1. ZnSnO₂ [P2₁/c]: HSE06 volume 16.9 Å³/atom
2. PdPt3S4 [P42/m], (121) surface: r²SCAN surface energy 1.02 J/m2
3. kagome metal CsTi₃Bi₅: r²SCAN+rVV10 net moment 0.00 μB/atom
4. Ba5CaP3 [P31m]: r²SCAN net moment 0.00 μB/atom
5. Bi₄CoRh₃Te₄ [R3], temperature: 600, bands: hse06, carriers: holes, doping: 19: perturbation theory (r²SCAN) electronic permittivity, as AMSET was given it 33.9
6. BaSn₅S₆ [P2₁], temperature: 600, bands: hse06, carriers: holes, doping: 19: AMSET without the carriers' screening of phonons (r²SCAN's bands fitted to HSE06's, with spin-orbit coupling) mobility of holes at 600 K by AMSET 3 cm²/(V s), mobility of holes at 600 K by AMSET along the second-best axis 3 cm²/(V s), share of polar phonons in the pure crystal's scattering of holes at 600 K 94 %, rate at which polar phonons scatter holes in the pure crystal at 600 K 295.1 per ps, mobility with 10¹⁹ holes per cm³ at 600 K by AMSET 3 cm²/(V s), conductivity with 10¹⁹ holes per cm³ at 600 K by AMSET 5 S/cm
7. CaMgAu₄ [F4̄3m]: r²SCAN ratio of the second-greatest to the greatest of the three principal plasma energies 1, share of sunlight that a flat surface absorbs 30 %, transmittance of daylight through a film 10 nm thick 34 %, plasmonic quality −ε1/ε2 at 633 nm 0.71, reflectance at 633 nm 63 %, contrast of the reflectance between polarisations at 633 nm 0 points
8. Y₃CP [C2/m]: r²SCAN (remark: the magnetic order is undecided) net moment 0.08 μB/atom
9. TaMoRe₂ [Fm3̄m]: r²SCAN mean ε2 of the transitions between bands from 800 to 2500 nm 61.0, mean absorption of a small sphere in water from 700 to 1350 nm 2.6 μm² per μm³, mean absorption of a small sphere in water from 400 to 700 nm 10.4 μm² per μm³
10. GaSe [P-3m1]: HSE06 calculated band gap 1.50 eV; vs observed: GaSe (ε, P-6m2): band gap = 1.97 eV (single crystal, indirect, optical absorption)
11. MgPtH [P-6m2]: r²SCAN+rVV10 net moment 0.00 μB/atom
12. KAl₂GeAs [Pnma]: r²SCAN+rVV10 shear modulus 32 GPa, Young's modulus 80 GPa
13. YBi₂AlO₆ [R3]: r²SCAN net moment 0.00 μB/atom
14. Ge₉Te [Cmc2₁]: HSE06 calculated band gap 0.73 eV
15. L21 Co₂MnSn: r²SCAN volume 13.2 Å³/atom; vs observed: volume = 13.57 Å³/atom (diffraction)
16. V₃O₇ [I4/mmm]: r²SCAN+DMFT at 600 K (remark: with mostly assumed scattering) paramagnet's electronic thermal conductivity at 600 K by DMFT 2.7 W/(m K), paramagnet's power factor at 600 K by DMFT 1.2 μW/(cm K²)
17. PbBiTe₄ [P3̄m1], temperature: 600, bands: hse06, carriers: holes, doping: 19: perturbation theory (r²SCAN) electronic permittivity, as AMSET was given it 25.8
18. Y₂TaReB₈ [Pmc2₁]: r²SCAN density 8.21 g/cm³, energy above competing phases -3 meV/atom, cohesive energy 6.82 eV/atom
19. NaNbO₃ [P3̄1c]: r²SCANh net moment 0.00 μB/atom
20. BiO2 [Fm-3m]: G0W0@r²SCAN narrowing of the bands at the Fermi level by G0W0 from r2SCAN 2 %, occupied bandwidth by G0W0 from r2SCAN 11.13 eV, quasiparticle weight Z at the Fermi level by G0W0 from r2SCAN 0.61
21. tetragonal zircon BiVO4 [I41/amd], gap: HSE06, wavelength: 193, period: 100, width: 30, height: 150: Meep, on r²SCAN with the gap of HSE06 wire-grid extinction ratio at 193 nm 40.0 dB, wire-grid transmittance at 193 nm 19 %
22. SnS [Pnma]: HSE06+D3 (remark: with a line 81% as strong at 187 cm⁻¹) frequency of the strongest infrared line in HSE06 150 cm⁻¹
23. Nb₃TeIBr₃Cl₃ [Cm]: r²SCAN+rVV10 bulk modulus 27 GPa
24. ZnFeO₂ [P4₂/mmc]: r²SCAN+U shear modulus 34 GPa, Young's modulus 94 GPa
25. MgAgSb [I4̄c2], temperature: 300: Boltzmann equation in PET-MAD, on a structure that the potential relaxed and DFT didn't mean width of the phonons, as a share of their frequency, at 300 K by the Boltzmann equation in a learned potential 10.74 %
26. InGa2AlSb4 [I-42m], temperature: 300: r²SCAN+rVV10 lattice thermal conductivity in its best direction at 300 K by the Boltzmann equation in r2SCAN 18.24 W/(m K), mean lattice thermal conductivity with one isotope of each element at 300 K by the Boltzmann equation in r2SCAN 17.52 W/(m K), share of the heat-carrying phonons' scattering that is by four-phonon collisions at 300 K by the Boltzmann equation in r2SCAN 15.5 %, free path beyond which half of the heat is carried at 300 K by the Boltzmann equation in r2SCAN 405.3 nm, lattice thermal conductivity along a at 300 K by the Boltzmann equation in r2SCAN 18.24 W/(m K), lattice thermal conductivity along b at 300 K by the Boltzmann equation in r2SCAN 18.24 W/(m K)
27. KVMoO₆ [R3m]: HSE06 calculated least direct gap 3.35 eV
28. monoclinic FeNbO₄ [P2/c]: r²SCAN+U, with HSE06's ε∞ highest vibration at Γ, with the longitudinal shift 844 cm⁻¹
29. Zr₃B₄C [R3̄m]: r²SCAN phonon-limited resistivity at 300 K 7.2 μΩ cm
30. CuBe2BSe4 [I-42m]: HISS calculated band gap by HISS 3.43 eV, calculated excess of the least direct gap over the band gap by HISS 0.00 eV
31. Tl₂NiGeO₆ [P2₁/c]: r²SCAN+U energy of formation -1.25 eV/atom
32. TaVO₅ [Pnma]: r²SCAN+U+rVV10 shear modulus 36 GPa, Young's modulus 89 GPa